We ran r²SCAN+U+rVV10 on MoMn2O4 (space group C2/c) and found that its crystal density is 5.43 g/cm^3.
We ran PBE on TiV3 (space group Fm-3m) and found that its largest local moment is 0.35 μB, its net magnetization is 0.00 T, its absolute DOS spin polarization at EF is 0.0 % and its min(E_non-FM) − EFM is -1 meV per magnetic atom.
When BiBO3 (space group P6322) is calculated with r²SCAN+rVV10, the crystal density is 6.85 g/cm^3, the formation energy ΔEcp relative to the most competing phases is 47 meV atom⁻¹ and the cohesive energy (E_coh) is 5.48 eV atom⁻¹.
We ran r2SCAN on Ti3Se4 (space group P63/m) and found that its crystal density is 5.03 g/cm^3, its formation energy ΔEcp relative to the most competing phases is -30 meV atom⁻¹, its cohesive energy (E_coh) is 4.82 eV atom⁻¹ and its N(EF) is 0.30 per eV per atom.
When CdNiTi4 (space group P4/mmm) is calculated with r2SCAN, the net magnetization is 0.00 Bohr magnetons per atom.
When MgLa3O (space group Pm-3m) is calculated with r2SCAN, the crystal density is 5.65 g/cm^3, the formation energy ΔEcp relative to the most competing phases is -33 meV atom⁻¹, the cohesive energy (E_coh) is 4.58 eV atom⁻¹ and the N(EF) is 0.71 per eV per atom.
When CdCo4Mn (space group F-43m) is calculated with r2SCAN, the E_f is 0.06 eV atom⁻¹.
When BiTlK2 (space group P63mc) is calculated with PBE, the crystal density is 4.90 g/cm^3, the cohesive energy (E_coh) is 1.84 eV atom⁻¹ and the N(EF) is 0.31 per eV per atom.
When V4LiNS4 (space group R-3m) is calculated with LDA, the crystal density is 4.85 g/cm^3 and the N(EF) is 0.84 per eV per atom.
We ran r2SCAN on Sc3Sn (space group Pm-3n) and found that its E_f is -0.45 eV atom⁻¹.
We ran GW (G0W0@r²SCAN) on GeSi2O6 (space group I-42d) and found that its theoretical band gap is 9.03 eV.
When Ca2Fe3O7 (space group C2/m) is calculated with r²SCAN+U, the theoretical band gap is 0.00 eV.
When SnNi4Lu (space group F-43m) (double counting: fixed, kelvin: 600) is calculated with PBEsol+DMFT at 600 K with a fixed double counting, paramagnetic, the DMFT spectral gap in the paramagnetic state is 0.0 eV, the DMFT mass enhancement is 1.4, the DMFT-calculated electronic heat capacity coefficient per f.u. is 14.0 mJ/(mol K²), the largest long-lived local moment of the paramagnet along a single axis from dynamical mean-field theory is 0.1 μB and the max. local √⟨m_z²⟩ (DMFT) is 1.01 μB.
When CrSbO4 (space group P-421m) is calculated with r²SCAN+U, the net magnetization is 0.00 Bohr magnetons per atom.
When LuCuS2 (space group Pnma) is calculated with r2SCAN, the mean atomic volume is 19.7 Å³ per atom. When LuCuS2 (Pnma) is measured, the volume is 20.06 Å³/atom (diffraction).
When MnSbTe (space group P213) is calculated with r2SCAN, the largest local moment is 4.13 μB, the net magnetization is 0.59 T, the absolute DOS spin polarization at EF is 100 % and the min(E_non-FM) − EFM is 176.7 meV per magnetic atom.
When YbHF (space group P4/nmm) is calculated with HSE06, the theoretical smallest direct band-gap energy Eg,dir is 2.38 eV.
When Ni8O9 (space group P-31m) is calculated with r²SCAN+U, the E_f is -1.10 eV atom⁻¹.
When B2 ZnMn (space group Pm-3m) is calculated with PBE, the net magnetization is 0.00 Bohr magnetons per atom.
We ran r²SCAN+rVV10 on Nb2LiKO6 (space group P-3) and found that its shear elastic modulus is 29.6 GPa and its E-modulus is 75.7 GPa.
When elpasolite BiNaCs2F6 is calculated with HSEsol, the E_f is -2.73 eV atom⁻¹.
We ran r²SCAN+U+rVV10 on MnAgO2 (space group C2/m) and found that its mean atomic volume is 12.4 Å³ per atom.
When SmLiSe2 (space group R-3m) is calculated with r²SCAN+rVV10, the crystal density is 5.48 g/cm^3 and the formation energy ΔEcp relative to the most competing phases is -18 meV atom⁻¹.
When Co5B2P (space group I4/mcm) is calculated with PBE, the mean atomic volume is 9.2 Å³ per atom.
When Ir2ReO6 (space group P42/mnm) is calculated with a test of r²SCAN's magnetic order (no splitting calculated), the HSE06-calculated average altermagnetic (AM) splitting of opposite-spin bands is 0.000 eV.
When PdBrF (space group Pmmn) is calculated with r²SCAN+rVV10, the largest local moment is 1.16 μB, the net magnetization is 0.00 T and the min(E_non-FM) − EFM is -63 meV per magnetic atom.
When LiTaOCl4 (space group C2/c) is calculated with r²SCAN+rVV10, the crystal density is 3.96 g/cm^3, the formation energy ΔEcp relative to the most competing phases is 40 meV atom⁻¹ and the cohesive energy (E_coh) is 4.64 eV atom⁻¹.
We ran r2SCAN on Rb2CdO2 (space group Ibam) and found that its theoretical band gap is 1.81 eV.
We ran HSEsol on Rb2LiP (space group Cmcm) and found that its theoretical smallest direct band-gap energy Eg,dir is 1.56 eV, its crystal density is 2.82 g/cm^3 and its formation energy ΔEcp relative to the most competing phases is 19 meV atom⁻¹.
When GdB4 (space group P4/mbm) is calculated with r2SCAN, the mean atomic volume is 10.3 Å³ per atom.
We ran r²SCAN+rVV10 on MnCu2GeS4 (space group Pmn21) and found that its E_f is -0.59 eV atom⁻¹.
When ZnMn6SiC2 (space group Fm-3m) is calculated with r2SCAN, the mean atomic volume is 12.3 Å³ per atom.